Computed values

r2SCAN run on LiMn2Ge (space group Fm-3m) finished: density = 5.63 g/cm3, E_coh per atom = 3.15 eV per atom, total DOS at the Fermi energy = 0.316 per eV per atom
PBE run on RbMnSb (space group P4/nmm) finished: largest atom-resolved magnetic moment = 3.94 μB, magnetization = 0.00 T, energetic preference for ferromagnetism over the lowest-lying alternative ordering = -331 meV per magnetic atom; vs measured: ordered moment = 4.22 μB (for Mn, at 9.9 K, by neutron diffraction)
r2SCANh run on Mg2SnSiP4 (space group Pm) finished: calculated minimum vertical gap between the valence and conduction bands = 1.42 eV, density = 2.91 g/cm3, signed distance to the hull of all other phases (positive above) = 53 meV per atom
r2SCAN+rVV10 run on Sr2CaBr6 (strontium calcium bromide) (space group P321) finished: formation enthalpy = -2.35 eV per atom
r2SCAN+rVV10 run on TiNi2P2 (titanium nickel phosphide) (space group P-3m1) finished: net spin moment = 0.00 μB per atom
r2SCAN run on IrMoO4 (space group P21) finished: density = 8.92 g/cm3, signed distance to the hull of all other phases (positive above) = 123 meV per atom, E_coh per atom = 5.52 eV per atom
r2SCAN run on TlBiO2 (space group C2/c) finished: formation enthalpy = -1.05 eV per atom
HSEsol run on Cs2PdBr5 (cesium palladium bromide) (space group I4mm) finished: atomic volume = 37.0 Å³ per atom
PBE run on Ag4Zr3O8 (space group R-3m) finished: density = 5.86 g/cm3, signed distance to the hull of all other phases (positive above) = 117 meV per atom, E_coh per atom = 5.55 eV per atom
r2SCAN+U run on CuFeF6 (copper iron fluoride) (space group R-3), element: Li finished: average Li intercalation voltage = 4.90 V, Li intercalation capacity = 112 mAh/g
r2SCAN run on LiPrS2 (lithium praseodymium sulfide) (space group I4_1/amd) (remark: 4f moments left out) finished: net spin moment = 0.00 μB per atom
a test of r2SCAN's magnetic order (no splitting calculated) run on LiSrCaFeN2 (space group P4_2/m) finished: average altermagnetic splitting ⟨ΔE⟩ from HSE06 = 0.000 eV
DD-r2SCANH with spin-orbit coupling run on CaCuP (space group P63/mmc) finished: calculated Eg = 0.53 eV; vs measured: CaCuP (hexagonal, planar Cu-P sheets, P63/mmc): optical gap = 2.5 eV (film, optical transmission and reflection)
PBE run on HfCo4Ge2 (hafnium cobalt germanide) (space group P4_2/mnm) finished: largest atom-resolved magnetic moment = 0.67 μB, magnetization = 0.00 T, Fermi-level spin polarization magnitude = 0.0 %, energetic preference for ferromagnetism over the lowest-lying alternative ordering = -5 meV per magnetic atom
PBE run on Hf5V2O13 (hafnium vanadium oxide) (space group Cm) finished: formation enthalpy = -3.07 eV per atom
r2SCANh run on MgSnP2 (magnesium tin phosphide) (space group Cmmm) finished: net spin moment = 0.00 μB per atom
r2SCAN run on Hf3Ni3Sb4 (hafnium nickel antimonide) (space group I-43d) finished: net spin moment = 0.00 μB per atom
r2SCAN+rVV10 run on CsCa2Cl5 (cesium calcium chloride) (space group I4/mcm) finished: atomic volume = 27.4 Å³ per atom
HSE06 run on PdSnF6 (palladium tin fluoride) (space group Fm-3m) finished: atomic volume = 17.7 Å³ per atom
HSE06 run on RaCu2S2 (radium copper sulfide) (space group I4/mmm) finished: calculated Eg = 1.66 eV
r2SCAN run on CrAlSi (chromium aluminum silicide) (space group P4/mmm) finished: formation enthalpy = -0.19 eV per atom
r2SCAN linear response run on BaSrTc2O6 (barium strontium technetium oxide) (space group Fm-3m), transition: Néel finished: linear-response Curie–Weiss temperature ΘCW = -1053 K, spin-wave bandwidth (linear response) = 251 meV, magnon velocity vm calculated by the linear-response method = 88.2 km s⁻¹
r2SCAN run on YMn2GeSi (space group I4mm) finished: net spin moment = 0.00 μB per atom
r2SCAN+U run on CdNiTeO6 (space group R3) finished: formation enthalpy = -1.10 eV per atom
r2SCAN run on zircon GdVO4 finished: net spin moment = 0.00 μB per atom
DD-RSH-CAM with spin-orbit coupling run on La(SeO4)Br (space group C2/m) finished: calculated excess of the smallest direct bandgap over the fundamental bandgap at the DD-RSH-CAM level = 0.02 eV
r2SCAN+U+rVV10 run on KAg8Mn4Cl24 (potassium silver manganese chloride) (space group C2/m) finished: formation enthalpy = -0.93 eV per atom
r2SCAN run on LaFeNi4 intermetallic (space group P6/mmm) finished: density = 8.24 g/cm3, signed distance to the hull of all other phases (positive above) = 24 meV per atom, E_coh per atom = 4.72 eV per atom, total DOS at the Fermi energy = 0.63 per eV per atom
r2SCAN run on spinel CuV2S4 finished: formation enthalpy = -1.00 eV per atom
r2SCAN+rVV10 run on Be2AlCN (space group R3m) finished: atomic volume = 8.5 Å³ per atom
r2SCAN+rVV10 run on Li2S (lithium sulfide) (space group P-62m) finished: net spin moment = 0.00 μB per atom
PBE run on Li2FeF4 (lithium iron fluoride) (space group Cmmm) finished: largest atom-resolved magnetic moment = 3.32 μB, magnetization = 0.00 T, energetic preference for ferromagnetism over the lowest-lying alternative ordering = -2 meV per magnetic atom